| crystal | symmetry | system | measured | theory | remark | result |
|---|---|---|---|---|---|---|
| Hf4Ti3N7 | R-3m | P substituting for N (site 3 of 4), 14.3% P | - | DFT (r2SCAN) | - | cell length a 3.175 Å; c 55.42 Å; ⟨dNN⟩ (dopant site, 6-fold coordination) 2.543 Å; relative change in volume per atom 7.311 % |
| iron palladium (FePd) | #166 | (101̄0) face, 6.3 Å thick film | - | DFT (PBE) | - | work function Φ 4.71 eV |
| ThCu2Si2 | P4/nmm | (100) surface, 4.1 Å film | - | DFT (r2SCAN) | - | surface energy σ 1.48 J/m^2 |
| AlTh₂H₄ | #140 | neutral H-site vacancy, 42 atoms/cell | - | DFT (PBEsol) | - | electronic DOS in a window of about ±0.4 eV centered on the Fermi energy 0.330 states/eV per atom |
| sphalerite-type cadmium telluride | - | - | band gap = 1.45 eV (bulk) | DFT (PBE) | - | computed VBM–CBM gap 0.79 eV |
| TiNbO₄ | #119 | - | - | DFT (PBEsol) | - | magnetic moment per atom 0.09 μB per atom |
| Al₂GaInS₆ | #146 | - | - | DFT (PBEsol) | - | isotropic aggregate VP 6.213 km/s; polycrystalline shear wave velocity 3.296 km/s; θD from elastic constants 415.5 K |
| InAl2Sb3 | I-4m2 | neutral Sb-on-Al antisite, 30-atom cell | - | DFT (LDA) | - | computed highest occupied to lowest unoccupied eigenvalue gap 0.358 eV |
| SiGeO4 | C2221 | - | - | DFT (PBEsol) | - | computed VBM–CBM gap 4.34 eV |
| OsV₆Ge | #200 | Ga replacing Ge, 1 out of 4 | - | DFT (PBE) | - | substitution energy 0.39 eV |
| ordered Hg₀.₅Zn₀.₅O | #156 | S replacing O (4-fold site), 1 out of 18 | - | DFT (PBE) | doubtful: it includes the strain energy of another functional's geometry | substitution energy 0.75 eV |
| Ta2AsP | Imm2 | - | - | DFT (LDA) | - | electronic DOS in a window of about ±0.2 eV centered on the Fermi energy 0.144 states/eV per atom |
| low cristobalite (silica) | - | neutral H interstitial, 24-atom cell, Si-rich growth conditions | - | SevenNet-0+D3(BJ) (machine-learned potential) | - | defect formation enthalpy ΔHf 2.38 eV |
| TiHfPbCaO₆ | #82 | - | - | LDA+U | - | directionally averaged hole effective mass (harmonic mean) 1.429 mₑ |
| (112̄0)-oriented wurtzite Si₀.₅Ge₀.₅ surface | #186 | slab thickness 7.9 Å, H-passivated | - | DFT (PBE) | - | IP 4.81 eV |
| β-yttrium disilicate | #12 | neutral Y self-interstitial, 33 atoms/cell | - | SCAN | - | total magnetic moment per cell 1 Bohr magnetons; highest spin magnetic moment among all atomic sites 0.177 Bohr magnetons |
| HfO2 | - | (100) film, about 10 Å thick | - | HSE06@PBE | - | computed Eg^dir 6.070 eV |
| (110)-oriented W₃NbTa surface | #107 | 6.8 Å thick film | - | DFT (PBEsol) | - | work function Φ 4.82 eV |
| Al₃Ga₂InN₆ | #6 | neutral N-on-Al antisite (site 3 of 3), 24-atom supercell, referenced to the pure elements | - | r2SCAN+D3(BJ)-ATM | - | defect formation enthalpy ΔHf 9.17 eV |
| rhombohedral tungsten disulfide | - | isolated sheet, 1 ML | WS2 (R3m): ionisation energy = 5.74 eV (film, 1 layer) | revTPSS | - | IP 5.75 eV |
| Pd2Ni2AuIn5 | Pm | - | - | PET-OMat-S (machine-learned potential) | - | ΔHf -0.28 eV per atom |
| Pb4I7Br | - | sheet | - | DFT (PBEsol) | doubtful: it includes the strain energy of another functional's geometry | alloy formation energy referenced to the corresponding PbI₂ and PbBr₂ sheets 0.948 meV atom⁻¹ |
| InGa3Se4 | Cm | sheet, 2 layers | - | r2SCAN+D3(BJ) | doubtful | EA 4.10 eV |
| B20 AlPt | - | - | - | WC | doubtful | electronic DOS in a window of about ±0.2 eV centered on the Fermi energy 0.183 states/eV per atom |